DFT-PBEsol predicts that IrNiO4 in P2/c (remark: doubtful) has a cell volume per atom of 10 Å3/atom.
DFT-r2SCAN gives monoclinic Hg₂S₃Te₂Zn₃ in Cm a cell volume per atom of 25 Å3/atom.
DFT-PBEsol gives tetragonal CuTa in P4/nmm a cell volume per atom of 15 Å3/atom.
EAM (force field) gives monoclinic Co₃FePt in P2₁/m a cell volume per atom of 12 Å3/atom.
vdW-DF-C09 predicts that HfZn8 in I4/mmm has a cell volume per atom of 15 Å3/atom.
DFT-HSE06 predicts that Al4GaP3As2 in Cm has a cell volume per atom of 21 Å3/atom.
As measured, Bi2Se2Te (R-3m) has a volume of 29.43 Å³/atom (diffraction). r2SCAN+D3(BJ) gives Bi2Se2Te in Immm a cell volume per atom of 33 Å3/atom.
MACE-MPA-0 (machine-learned potential) gives trigonal HfOZr in P3m1 a cell volume per atom of 16 Å3/atom.
DFT-r2SCAN gives tetragonal Ir₂LaScTi in I4̄m2 a cell volume per atom of 21 Å3/atom.
DFT-r2SCAN gives orthorhombic NbSi₄Ti in F222 a cell volume per atom of 14 Å3/atom.
PET-OMat-S (machine-learned potential) gives triclinic Ag₂BeSSnTe₃ in P1 a cell volume per atom of 28 Å3/atom.
PET-OMat-S (machine-learned potential) gives CoNiIr2 in P4/mmm a cell volume per atom of 13 Å3/atom.
DFT-r2SCAN gives hexagonal Co₂La in P6/mmm (remark: doubtful) a cell volume per atom of 20 Å3/atom.
DFT-PBEsol predicts that zinc-blende aluminium phosphide has a cell volume per atom of 20 Å3/atom.
rVV10 predicts that monoclinic Se₂Te₂TiZr in P2/m has a cell volume per atom of 27 Å3/atom.
PET-OMAD-S (machine-learned potential) predicts that trigonal Hf₆In₂N in P3̄m1 has a cell volume per atom of 19 Å3/atom.
MACE-MPA-0 (machine-learned potential) gives hexagonal C₂InNb₄Ni in P6̄m2 a cell volume per atom of 15 Å3/atom.
DFT-HSE06 predicts that orthorhombic HfMo₃ in Immm has a cell volume per atom of 17 Å3/atom.
Measurements on ZrTe (Pnma) find a volume of 24.20 Å³/atom (293 K, diffraction). DFT-PBEsol gives MnP-type zirconium monotelluride a cell volume per atom of 24 Å3/atom.
Experiment gives Cr (Im-3m) a volume of 11.99 Å³/atom (diffraction). MACE-MPA-0 (machine-learned potential) predicts that Cr in Pm-3n has a cell volume per atom of 12 Å3/atom.
DFT-r2SCAN gives monoclinic Ba₃Ge₃Pb₂SnSr₃ in C2 a cell volume per atom of 35 Å3/atom.
PET-MAD-S 1.6 (machine-learned potential) gives orthorhombic AsNbRh in Pnma a cell volume per atom of 15 Å3/atom.
DFT-r2SCAN predicts that ScAgSe2 in P-3m1 has a cell volume per atom of 22 Å3/atom.
MACE-MPA-0 (machine-learned potential) gives tetragonal Al₂MnNi₅ in I4/mmm a cell volume per atom of 12 Å3/atom.
PET-MAD-S 1.6 (machine-learned potential) predicts that Ga4Se3STe2 in Cm has a cell volume per atom of 28 Å3/atom.
DFT-HSE06 predicts that orthorhombic Se₃Sn₂Sr in Pmc2₁ has a cell volume per atom of 29 Å3/atom.
DFT-PBEsol predicts that monoclinic Cd₂Hg₂SSe₇Zn₄ in Pm has a cell volume per atom of 25 Å3/atom.
DFT-PBEsol gives monoclinic GeSiZr in Pm a cell volume per atom of 17 Å3/atom.
DFT-r2SCAN predicts that BaCaTe4 in P4/nbm has a cell volume per atom of 35 Å3/atom.
DFT-HSE06 predicts that hexagonal Ni₃V₄ in P6/mmm has a cell volume per atom of 12 Å3/atom.
GAM gives La4Te3S5 in P2 a cell volume per atom of 28 Å3/atom.
r2SCAN+D3(BJ)-ATM gives rhombohedral Se₃Ti₂ in R3̄c a cell volume per atom of 20 Å3/atom.